Computed values

Calculations on ordered GaP<sub>0.25</sub>As<sub>0.5</sub>Sb<sub>0.25</sub> in Pmm2, #25 with GFN1-xTB (tight binding) yield an atomic volume of 24.7 A^3/atom.

Calculations on Ti<sub>2</sub>Si<sub>3</sub> in Fdd2, #43 with r²SCAN yield an atomic volume of 14.1 A^3/atom.

Calculations on Si<sub>2</sub>S<sub>3</sub>O in C2, #5 with r2SCAN+D3(BJ)-ATM yield an atomic volume of 20.1 A^3/atom.

Calculations on TaRe3S4Se4 in P3m1 with HSE06+D3(BJ) (remark: doubtful) yield an atomic volume of 18.3 A^3/atom.

With LDA, we obtain for CuAl5 in P-3m1 an atomic volume of 14.8 A^3/atom.

Calculations on Co2NiAl3 in C2/m with LDA yield an atomic volume of 11.4 A^3/atom.

Calculations on BeZn<sub>4</sub>SSe<sub>4</sub> in R3m, #160 with HSE yield an atomic volume of 21.3 A^3/atom.

With LDA, we obtain for ZrSiC<sub>2</sub> in P3m1, #156 (at p = 5 GPa) an atomic volume of 12.5 A^3/atom.

With optB88-vdW, we obtain for delafossite ScCuO<sub>2</sub> in R-3m, #166 an atomic volume of 13.0 A^3/atom. Experimentally, it has a volume of 12.75 Å³/atom (diffraction).

With r²SCAN, we obtain for Al5Sb3As2 in Cm an atomic volume of 26.7 A^3/atom.

Calculations on IrB<sub>2</sub> in Pmmn, #59 with r²SCAN yield an atomic volume of 9.6 A^3/atom.

With GGA-PBEsol, we obtain for In<sub>2</sub>SbBi in P-4m2, #115 an atomic volume of 36.3 A^3/atom.